First-principles data

- Sc8ThN9 (I4/mmm, tetragonal): r²SCAN mass density 5.41 g cm⁻³, formation energy ΔEcp relative to the most competing phases 75 meV atom⁻¹, cohesive energy per atom 6.57 eV atom⁻¹, total density of states (TDOS) at EF 0.11 per eV per atom
- Ru2VSi (Fm-3m): r²SCAN elastic shear modulus 149 GPa, E-modulus 379 GPa
- Pb2YSbO6 (C2/c, monoclinic): r²SCAN V/N 14.5 Å3/atom; vs observed: volume 14.33 Å³/atom (300 K, diffraction)
- Ni4Zn3Te (P4/nmm, tetragonal), (001) surface, slab: large: learned potential, on a structure that it relaxed and DFT didn't hydrogen adsorption energy predicted by a machine-learning interatomic potential on a structure optimised by the potential rather than by DFT 0.08 eV, MLIP adsorption energy of OOH at the MLIP-relaxed geometry, without DFT relaxation 5.01 eV, E_ads(H) − E_ads(OOH) (ML potential energies and geometry, not DFT-relaxed) -4.93 eV
- W2Te3Se (P63/mmc, hexagonal): HSE calculated bandgap energy 1.23 eV
- Ru3Si (P4/mmm, tetragonal): r²SCAN mean E_vac for a set of vacancies 1.74 eV
- Rb3Sc8S12 (P-3m1): r²SCAN+rVV10 mass density 3.22 g cm⁻³, formation energy ΔEcp relative to the most competing phases 20 meV atom⁻¹, cohesive energy per atom 5.29 eV atom⁻¹, total density of states (TDOS) at EF 0.29 per eV per atom
- ZnSi7AsP (R3m, rhombohedral): r²SCAN+rVV10 mass density 3.02 g cm⁻³, formation energy ΔEcp relative to the most competing phases 59 meV atom⁻¹, cohesive energy per atom 4.27 eV atom⁻¹, total density of states (TDOS) at EF 0.13 per eV per atom
- Ca6Bi2S9 (P-31m, trigonal), V_S⁰: r²SCAN+rVV10 change in net magnetic moment per vacancy 0.00 μ_B
- Mo2RuB2 (P4/mbm): LDA E_f -0.34 eV atom⁻¹
- La2Ir (P42/mnm, tetragonal): r²SCAN V/N 33.8 Å3/atom
- Hf2ZrPbB5 (P-6m2, hexagonal): r²SCAN elastic shear modulus 101 GPa, E-modulus 239 GPa
- Cs4Na3CaBiTe3 (C2/m, monoclinic): HSE06+D3 calculated bandgap energy 2.00 eV
- MgHgTe2 (I-42d, tetragonal), start: HSE06: G₀W₀@HSE06 (with r²SCAN's spin-orbit coupling added) lowest direct QP gap from one-shot GW on HSE06 with spin-orbit interaction included 1.82 eV, Eg^dir − Eg (HSE06+G0W0, with SOC) 0.00 eV
- BaHgO2 (P6322): r²SCAN+rVV10 V/N 20.8 Å3/atom; vs observed: volume 20.59 Å³/atom (diffraction)
- Ag2Te2S (C2/m), (001) surface: r²SCAN+rVV10 work function Φ 5.07 eV